Calculated properties

orthorhombic FePtNi2 (space group Pmma, No. 51), uniaxial [100] strain of -2.4%
functional: RPBE
density of electronic states g(E) within roughly 0.2 eV on either side of the Fermi level: 0.729 states/eV per atom
spin polarization P close to the Fermi level: -55.82 %
highest spin magnetic moment among all atomic sites: 2.961 μ_B

SnGeSi4 (space group Imm2), +1% biaxial strain in the (001) plane
functional: PET-MAD-S 1.6 (machine-learned potential)
V/N: 23.1 Å3/atom

CdGeO3 (space group R-3c)
functional: DFT (PBEsol)
calculated energy band gap: 1.08 eV

Co2ZrO5 (space group Cmcm)
functional: PBE+U
highest spin magnetic moment among all atomic sites: 3.080 μ_B

tetragonal Ba2RuNbO6 (space group P4/mmm, No. 123), uniaxial [110] strain of +1%
functional: DFT (r2SCAN)
unit cell dimension a: 4.087 angstrom
lattice parameter c: 8.059 angstrom
mass per unit volume: 6.965 g/cm3
average nearest-neighbour interatomic distance: 2.163 angstrom
shortest O–neighbor distance in the first coordination shell: 1.955 angstrom
longest O–neighbour distance in the first coordination sphere: 2.075 angstrom

cubic trigermanium tetranitride (space group I-43d, No. 220), under an applied pressure of 15 GPa
functional: DFT (PBEsol)
remark: doubtful
hole effective mass (harmonic mean over directions): 1.535 m_0

YInN2 (space group P-3m1)
functional: PW91
effective mass of electrons: 0.31 m_0

MgGeN2 (space group P3m1), +1% biaxial strain in the (0001) plane
functional: DFT (PBEsol)
softest optical mode frequency at q = 0 (negative if unstable): 157.5 cm⁻¹

monoclinic Mg3Zn3SSe5 (space group Cm, No. 8), biaxial ε_∥ = +2.25%, (001) plane
functional: DFT (PBE)
effective mass of electrons: 0.14 m_0

trigonal TiAl5 (space group P-3m1, No. 164)
functional: DFT (PBE)
density of electronic states g(E) within roughly 0.4 eV on either side of the Fermi level: 0.547 states/eV per atom

orthorhombic aluminum oxide chloride (space group Pmmn, No. 59), uniaxial [100] strain of -2%
functional: PBE+D3(BJ)
remark: without LO-TO splitting
ω_max(Γ): 787 cm⁻¹

tetragonal vanadium(III) nitride (space group P4/nmm, No. 129), under an applied pressure of 2 GPa
functional: SevenNet-l3i5 (machine-learned potential)
V/N: 8.6 Å3/atom
measured: VN (Fm-3m) at ambient pressure: volume = 8.79 Å³/atom (diffraction)

Mn2Ni2N (space group Cmmm)
functional: PET-OMat-S (machine-learned potential)
V/N: 10.7 Å3/atom

AlN (space group Fm-3m), +1% uniaxial strain along [111]
functional: PBE+D3
strain energy per atom: 1.649 meV atom⁻¹
σ_uniaxial (tensile > 0): 6.711 GPa

cubic platinum diantimonide (space group Pa-3, No. 205), in the PtBi2 lattice
functional: DFT (PBEsol)
average nearest-neighbour interatomic distance: 2.787 angstrom
⟨d_NN⟩ (Sb site, 4-fold coordination): 2.817 angstrom

La2CNIBr, sheet
functional: r2SCAN+D3(BJ)
calculated energy band gap: 0.00 eV

cubic perovskite caesium cadmium fluoride (space group Pm-3m, No. 221), biaxial ε_∥ = +1%, (111) plane
functional: DFT (r2SCAN)
strain energy per atom: 0.797 meV atom⁻¹
direction-averaged in-plane stress σ_ip (positive for tension): 0.922 GPa

orthorhombic NbW (space group Cmmm, No. 65)
functional: SevenNet-0 (machine-learned potential)
ΔE_f: -0.13 eV/atom

cubic Ni3RhAl4 (space group Im-3m, No. 229)
functional: DFT (LDA)
density of electronic states g(E) within roughly 0.2 eV on either side of the Fermi level: 0.546 states/eV per atom

Nb2S5 (space group Pmmn)
functional: DFT (LDA)
density of electronic states g(E) within roughly 0.4 eV on either side of the Fermi level: 0.253 states/eV per atom

orthorhombic Gd2Mn2Al (space group Cmce, No. 64)
functional: PBE+U
magnetization M: 1.96 μB per atom

zinc-blende GaP (space group F-43m), -3% biaxial strain in the (001) plane
functional: GFN1-xTB (tight binding)
remark: without LO-TO splitting
ω_max(Γ): 318 cm⁻¹
measured: unstrained GaP (zincblende, F-43m): highest zone-centre phonon = 365 cm⁻¹ (quoted experimental phonon frequency)

tetragonal HfAl (space group P4/mmm, No. 123)
functional: DFT (r2SCAN)
mass per unit volume: 9.210 g/cm3
average nearest-neighbour interatomic distance: 2.961 angstrom
unit cell dimension a: 2.989 angstrom
lattice parameter c: 4.146 angstrom
⟨d_NN⟩ (Hf site, 12-fold coordination): 2.970 angstrom
measured: HfAl (amorphous): density = 8.34 g/cm³ (mechanically alloyed powder, hot pressed to full density)

MnGa2O4 (space group Fd-3m)
functional: DFT (PBE)
remark: not the ground state
magnetization M: 0.71 μB per atom

B2NAs (space group P-6m2)
functional: vdW-DF-C09
softest optical mode frequency at q = 0 (negative if unstable): -306.9 cm⁻¹

tetragonal tantalum monoarsenide (space group I41md, No. 109)
functional: r2SCAN+SOC
bulk modulus B: 186 GPa

ZrMoS4 (space group P-6m2), +1.6% uniaxial strain along [0001]
functional: DFT (LDA)
remark: doubtful
density of electronic states g(E) within roughly 0.2 eV on either side of the Fermi level: 0.174 states/eV per atom

monoclinic GaAlSb2 (space group C2/m, No. 12)
functional: DFT (r2SCAN)
ΔE_f: 0.08 eV/atom

monoclinic HfTaC2 (space group Pm, No. 6)
functional: vdW-DF-cx
calculated energy band gap: 0.00 eV

tetragonal Sr2TiSnO6 (space group P4/mmm, No. 123), ordered P4/mmm structure with 33% unlike-atom pairs
functional: MACE-MPA-0 (machine-learned potential)
V/N: 13.0 Å3/atom

rhombohedral CoCu (space group R-3m, No. 166), uniaxial [11-20] strain of +1.5%
functional: DFT (PBE)
density of electronic states g(E) within roughly 0.2 eV on either side of the Fermi level: 0.948 states/eV per atom
Fermi velocity averaged over the Fermi surface: 3.507 10⁵ m/s
spin polarization P close to the Fermi level: -64.37 %
highest spin magnetic moment among all atomic sites: 1.611 μ_B
strain energy per atom: 1.640 meV atom⁻¹
σ_uniaxial (tensile > 0): 2.927 GPa

trigonal yttrium oxyselenide (space group P-3m1, No. 164), uniaxial [0001] strain of +1%
functional: HSE06@PBE
calculated energy band gap: 3.12 eV